Calculated properties

Cd2ZnS2Se (space group I-4m2) by MACE-MPA-0 (machine-learned potential) => V/N 25 Å³/atom
niobium monoarsenide (NbAs) (space group Cc) by PET-OMAD-S (machine-learned potential) => V/N 17 Å³/atom [experiment: NbAs (I41md): volume 17.39 Å³/atom (diffraction)]
Cs4BaNa7 (space group P-3m1) by DFT (PBEsol) => V/N 54 Å³/atom
ordered HfSSe0.5Te0.5 (space group Pm) by r2SCAN+D3(BJ) => V/N 25 Å³/atom
ordered Mg0.5Zn0.5Br2 (space group P-1) by DFT-LDA => V/N 25 Å³/atom
Mg3SbAs (space group C2/m) by PBE+D3(BJ) => V/N 24 Å³/atom
V2CN (space group P4/mmm) by MACE-MPA-0 (machine-learned potential) => V/N 9 Å³/atom
ordered Sc0.5Al0.5BN2 (space group P3m1) by DFT (PBEsol) => V/N 9 Å³/atom
CoRhAl4 (space group R-3m) by DFT (PBE) => V/N 16 Å³/atom
HgTe (space group F-43m) by r2SCAN meta-GGA => V/N 36 Å³/atom [experiment: volume 33.50 Å³/atom (diffraction)]
PbSbAsO6 (space group P312) by LAK => V/N 14 Å³/atom
TiVGe4 (space group F222) by DFT (PBEsol) => V/N 15 Å³/atom
Ag2In5 (space group C2/m) by DFT (PBEsol) => V/N 22 Å³/atom
ordered Ag2Se0.5Te0.5 (space group Pc) by DFT (PBEsol) => V/N 21 Å³/atom
yttrium indate (YInO3) (space group R3c) by SevenNet-0 (machine-learned potential) => V/N 14 Å³/atom [experiment: YInO3 (P63cm): volume 13.86 Å³/atom (diffraction)]
Cd2HgTe3 (space group Pm) by Stillinger-Weber (force field) => V/N 34 Å³/atom